Calculated properties

crystal, symmetry, case, observed, functional, remark, result
Zn2PF, R-3m, -, -, DFT-LDA, -, N(E) within ~0.2 eV of E_F 0.188 states/eV per atom; average electron speed at the Fermi level 5.564 10⁵ m/s
FePb2TaO6, Fm-3m, -, "FePb2TaO6 (alloy, R3m): ordered moment 3.08 μB (for Fe, 10 K, neutron powder diffraction)", GGA-PBE, -, highest spin moment of any atom 3.996 μ_B
GeSi5C5Sn, Pm, "+2% biaxial strain in the (001) plane, other dimensions held", -, GGA-PBEsol, -, N(E) within ~0.4 eV of E_F 0.107 states/eV per atom; strain energy 11.41 meV/atom; average of the two in-plane principal stresses (tension taken as positive) 7.169 GPa
SnCdGe2O7, C2, +1% uniaxial strain along [100], -, MACE-MPA-0 (machine-learned potential), -, mean atomic volume 13.4 Å³/atom
lithium cuprate, C2/c, -1% uniaxial strain along [100], -, DFT-LDA, doubtful, "N(E) within ~0.2 eV of E_F 0.572 states/eV per atom; uniaxial stress (+ tensile, − compressive) -1.274 GPa"
orthorhombic dimolybdenum carbide, -, +1% biaxial strain in the (001) plane, -, DFT-LDA, -, N(E) within ~0.4 eV of E_F 0.568 states/eV per atom; strain energy 4.381 meV/atom; average of the two in-plane principal stresses (tension taken as positive) 5.642 GPa
AlInSb2, Amm2, -, -, GGA-PBE, -, N(E) within ~0.2 eV of E_F 0.458 states/eV per atom; average electron speed at the Fermi level 7.199 10⁵ m/s
Pb2PdZr, P4/nmm, -, -, vdW-DF-cx, -, N(E) within ~0.2 eV of E_F 0.479 states/eV per atom
WGeSi, Amm2, "+2% uniaxial strain along [010], other dimensions held", -, r²SCAN, -, "strain energy 7.241 meV/atom; uniaxial stress (+ tensile, − compressive) 8.238 GPa"
GaAlO3, Pnma, -, "GaAlO3 (alloy, R-3c): band gap 6.45 eV (film, XPS energy-loss onset)", HSE03, -, calculated smallest valence-to-conduction band gap at the same k-point 4.324 eV
ZrHfBr3Cl3, P31m, at 1.5 GPa, -, PBE+D3(BJ), -, mean atomic volume 26.3 Å³/atom
Y2HfTiO7, Cm, -, -, GGA-PBE, -, calculated bandgap energy 4.20 eV
Al5Cu3NiFe, Cm, -, -, GGA-PBE, -, magnetic moment 0.00 μB/atom
zinc germanium nitride, P-6m2, -, -, vdW-DF, -, softest optical mode frequency at q = 0 (negative if unstable) -218.4 cm⁻¹
GaInO3, Cm, -0.8% uniaxial strain along [001], unstrained GaInO3 (P63/mmc): volume 11.42 Å³/atom (diffraction), CHGNet 0.3.0 (machine-learned potential), -, mean atomic volume 12.6 Å³/atom
tetragonal diplatinum silicide, -, -, -, PET-MAD-S 1.6 (machine-learned potential), doubtful, softest optical mode frequency at q = 0 (negative if unstable) 155.4 cm⁻¹
AlGa2N2Sb, P3m1, -, -, DFT-LDA, -, softest optical mode frequency at q = 0 (negative if unstable) 35.55 cm⁻¹
zinc metastannate, R3c, +0.75% uniaxial strain along [0001], -, GGA-PBE, -, mean ε_trans -0.188 %
Ga2NP, P3m1, -, -, PET-MAD-S 1.6 (machine-learned potential), -, softest optical mode frequency at q = 0 (negative if unstable) 102.1 cm⁻¹
LiNiLa, P-62m, -2.4% uniaxial strain along [0001], -, GGA-PBE, -, mean atomic volume 20.7 Å³/atom
SnGe, Pmm2, -, -, LDA+SOC, doubtful, N(E) within ~0.2 eV of E_F 0.112 states/eV per atom
Cs2CuBiBr6, P4/mmm, on the lattice of Cs2CuBiI6, -, GGA-PBE, doubtful, N(E) within ~0.2 eV of E_F 0.199 states/eV per atom
CrMo7N8, Pmm2, "+2.4% biaxial strain in the (001) plane, other dimensions held", -, MACE-MPA-0 (machine-learned potential), -, strain energy 31.43 meV/atom; average of the two in-plane principal stresses (tension taken as positive) 20.05 GPa
AlNO4, P3121, -, -, MACE-MPA-0+D3(BJ) (machine-learned potential), -, bulk modulus 87 GPa
Ti2CaSrO6, Cmmm, -2% biaxial strain in the (001) plane, -, SevenNet-l3i5 (machine-learned potential), -, strain energy 8.638 meV/atom; average of the two in-plane principal stresses (tension taken as positive) -5.761 GPa
H4CoO2Cl2, Immm, -, "H4CoO2Cl2 (C2/m): saturation moment per atom 0.3333 μB (in a saturating field, 4 K, magnetization)", GGA-PBE, -, magnetic moment 0.33 μB/atom
zircon (ZrSiO4), -, -1.5% uniaxial strain along [110], unstrained ZrSiO4 (I41/amd): volume 10.94 Å³/atom (diffraction), GGA-PBE, -, mean atomic volume 11.2 Å³/atom
Nb2La2O9, C2/m, -, -, GGA-PBEsol, -, "mass density 5.327 g/cm³; mean nearest-neighbour distance 2.002 Å; lattice constant a 15.41 Å; lattice parameter b 3.858 Å; c lattice constant 6.737 Å; ∠(a, c) of the conventional cell 108.9 degrees"
AlSb, F-43m, +3% biaxial strain in the (110) plane, "unstrained AlSb (zincblende, F-43m): smallest direct gap 2.3 eV (295 K, critical point E0, electroreflectance)", GW (G0W0 from PBE), -, calculated smallest valence-to-conduction band gap at the same k-point 1.401 eV
arsenic, C2/m, -, -, PBE+D3, doubtful, energy relative to the Pm-3m phase 3.97 meV/atom
argutite (germanium dioxide), -, -, "band gap 4.68 eV (rutile, 10 K, optical absorption)", GGA-PBE, -, calculated bandgap energy 1.53 eV
PtMoS4, -, two-dimensional crystal, -, GGA-PBE, -, N(E) within ~0.2 eV of E_F 0.790 states/eV per atom